GGA-PBEsol gives AgCuGeHgSe4 in #82 a V/N of 24.2 Å^3/atom.
HSE predicts that Pb5S6Sn in #164 has a V/N of 26.2 Å^3/atom.
When unstrained AlN (P63mc) is measured, the volume is 10.43 Å³/atom (diffraction). r²SCAN predicts that zinc-blende AlN (+1.5% isotropic strain within the (001) plane) has a V/N of 10.5 Å^3/atom.
r²SCAN predicts that ordered AgIn0.5Ga0.5S2 in #82 has a V/N of 23.0 Å^3/atom.
HSE gives Ba2MgO6Se in #225 a V/N of 12.5 Å^3/atom.
r²SCAN predicts that Al5N2P2Sb in R3m has a V/N of 17.3 Å^3/atom.
r²SCAN gives TiRhIr2Al8 in P4/mmm a V/N of 17.6 Å^3/atom.
r²SCAN gives Cs2Al2As2S in C2/m (at 2 GPa) a V/N of 27.9 Å^3/atom.
LDA predicts that Al4AsN2P in #25 has a V/N of 14.9 Å^3/atom.
GGA-PBEsol gives Ag3F7Hf in #8 a V/N of 14.5 Å^3/atom.
MS2 predicts that Mo3PtRh2 in #156 has a V/N of 14.8 Å^3/atom.
MACE-MPA-0 (machine-learned potential) gives Cu3V in #221 a V/N of 12.8 Å^3/atom.
GGA-PBEsol gives AgPd8 in #139 a V/N of 14.8 Å^3/atom.
SCAN+rVV10 predicts that K2O6TaTi in #225 has a V/N of 12.3 Å^3/atom.
AM05 gives ZrCoNiSi2 in I-4m2 a V/N of 13.2 Å^3/atom.
TM predicts that Sr2Mg2SiGe in P4mm has a V/N of 25.3 Å^3/atom.
optB86b-vdW gives Ga2LaPdSi in #44 a V/N of 18.9 Å^3/atom.
PET-OMat-S (machine-learned potential) gives MgSe2TeZn2 in #44 a V/N of 26.8 Å^3/atom.
r²SCAN gives Al2CaCu4 in #139 a V/N of 14.9 Å^3/atom.
Experimentally, BeO (P63mc) has a volume of 6.90 Å³/atom (diffraction). MACE-MPA-0 (machine-learned potential) gives wurtzite BeO in #186 a V/N of 7.1 Å^3/atom.
GGA-PBEsol predicts that AgMnInS3 in P1 has a V/N of 22.4 Å^3/atom.
HSE gives La2Cr2O3Se2 in I4/mmm (remark: not the ground state) a V/N of 17.8 Å^3/atom.
optB88-vdW predicts that C2In2TiV3 in #156 has a V/N of 14.0 Å^3/atom.
AM05 gives CN3Zr4 in #47 a V/N of 12.1 Å^3/atom.